Computed values

LaNbO4 (lanthanum niobate) (space group I41/a) (at 3 GPa) was studied in PBE, where its calculated minimum direct band gap equals 4.256 eV. In experiments on LaNbO4 (C2/c), the optical gap is 4.35 eV (from a fit that allows for excitons, at an unstated temperature, by diffuse reflectance, on a powder).